DFT results

With TASK, we obtain for CaAu₂GeS₄ [I222] (constrained to the CaAg₂GeS₄ lattice) a theoretical smallest direct gap of 0.900 eV.
With GGA-PBEsol, we obtain for SnPbGe₂ [P3m1] a lowest optical phonon at the zone centre (negative if imaginary) of 21.62 cm⁻¹.
Measurements on Mg0.25Zn0.75O (alloy, P63mc) find a band gap of 3.83 eV (film, optical absorption). Calculations on ordered Mg₀.₂₅Zn₀.₇₅O [I-42m] with GW (G₀W₀@HSE06) yield a theoretical band gap of 3.81 eV.
Calculations on Ba3Ti2O7 [Fmm2] (at 2.5 GPa) with GGA-PBEsol (remark: doubtful) yield a shortest distance from Ba to its first shell of neighbours of 2.695 Å.
With MACE-MPA-0 (machine-learned potential), we obtain for Ag₂Cu₅Al [I4/mmm] a bulk modulus of 118 GPa.
With HSE, we obtain for SrTiSb [I4/mmm] a bulk modulus of 42 GPa.
With HSEsol, we obtain for WVTe₄ [R3m] (constrained to the WMoTe₄ lattice) a largest spin moment on one atom of 1.425 μB.
With PET-OMAD-S (machine-learned potential), we obtain for MgV₂S₆ [C2/m] (-3% (001) biaxial strain) an energy relative to the unstrained cell of 6.538 meV/atom and a mean in-plane stress, positive in tension of -1.331 GPa.
Calculations on isokite (CaMgPO₄F) (shear strain of +1.12% between the [100] and [010] directions) with GGA-PBEsol yield a static dielectric constant of 12.7.
Calculations on CaTi2O5 [C2] with GGA-PBEsol yield a volume of 11.7 Å³/atom.
With GGA-PBEsol, we obtain for MgHfZn [P4/nmm] a volume of 18.8 Å³/atom.
Calculations on Ga3BP3Sb [Amm2] with r²SCAN yield a volume of 19.7 Å³/atom.
As measured, unstrained SbNbO4 (Pna21) has a volume of 13.47 Å³/atom (diffraction). Calculations on SbNbO₄ [Cmc2₁] (-0.8% (001) biaxial strain) with r²SCAN yield a volume of 13.8 Å³/atom.
With GGA-PBEsol, we obtain for Ba2TiPbO6 [Fm-3m] a lowest optical phonon at the zone centre (negative if imaginary) of -26.82 cm⁻¹, a mean electronic relative permittivity of 6.093, a long-wavelength refractive index (mean over directions) of 2.468 and a birefringence (extraordinary less ordinary index) of 0.000.
With rVV10, we obtain for ordered TiS₀.₅Se₁.₅ [P-3m1] a formation energy of -1.17 eV/atom.
With MACE-MPA-0 (machine-learned potential), we obtain for ScHfSnN [P63mc] a lowest optical phonon at the zone centre (negative if imaginary) of 54.74 cm⁻¹.
Calculations on Au₂Pb₂BiSb [P-4m2] with SCAN+rVV10 yield an energy of mixing from AuPbSb and AuPbBi in the F-43m structure of -2.643 meV/atom.
Calculations on La₅YO₉ [P31m] with GGA-PBEsol yield an electron effective mass of 1.27 m_e.
With SevenNet-0 (machine-learned potential), we obtain for CdCoNiPb [F-43m] a bulk modulus of 110 GPa.
Calculations on Rb₅AgO₂Te [P4/mmm] with GGA-PBEsol yield a formation energy of -0.98 eV/atom.
Calculations on PoAlGaO₄ [I-4m2] with r²SCAN yield a lowest optical phonon at the zone centre (negative if imaginary) of 42.40 cm⁻¹, a mean electronic relative permittivity of 3.505 and a long-wavelength refractive index (mean over directions) of 1.872.
Calculations on ordered PtGe₀.₅Si₀.₅ [Cm] with DFT-LDA (remark: doubtful: it relaxed to a cell whose proportions differ from the given one's by over 8%) yield a density of states within about 0.2 eV of the Fermi level of 0.315 states/eV per atom and a mean Fermi velocity of 10.08 10⁵ m/s.
Calculations on In₃B₄P₄As₃ [R3m] with PET-MAD-S 1.6 (machine-learned potential) yield a lowest optical phonon at the zone centre (negative if imaginary) of -30.99 cm⁻¹.
Calculations on MgAgInSn [Cm] with r²SCAN yield a theoretical band gap of 0.00 eV.
Calculations on TaF₄ (tantalum(IV) fluoride) [I4/mmm] with HSE06+D3(BJ) yield a lowest optical phonon at the zone centre (negative if imaginary) of 86.73 cm⁻¹.
Calculations on Cd3S2Se [Immm] with GGA-PBEsol yield a formation energy of -0.52 eV/atom.
With r²SCAN, we obtain for ordered HgS₀.₂Se₀.₈ [I-4] (constrained to the Cd₅SSe₄ lattice) a mean distance to the nearest neighbour of 2.599 Å and a mean distance from the Hg site to its 4 nearest neighbours of 2.634 Å.
With PET-MAD-S 1.6 (machine-learned potential), we obtain for WTa [Fd-3m] a formation energy of -0.07 eV/atom.
Calculations on Cs₂LiInF₆ [P-3m1] with r2SCAN+D3(BJ) yield a lowest optical phonon at the zone centre (negative if imaginary) of 46.73 cm⁻¹, a mean electronic relative permittivity of 2.209, a long-wavelength refractive index (mean over directions) of 1.486 and a birefringence (extraordinary less ordinary index) of 0.009.
With HISS+SOC, we obtain for ordered PbSe₀.₈Te₀.₂ [R-3m] (-2% (0001) biaxial strain) a theoretical band gap of 0.00 eV.
With HSE, we obtain for Cs₂Na₂Mg₄Sb₃As [I4mm] a theoretical band gap of 1.22 eV.
Calculations on Mn₂RuC₆P₆ [P-31m] with LAK (remark: not the ground state) yield a largest spin moment on one atom of 4.225 μB.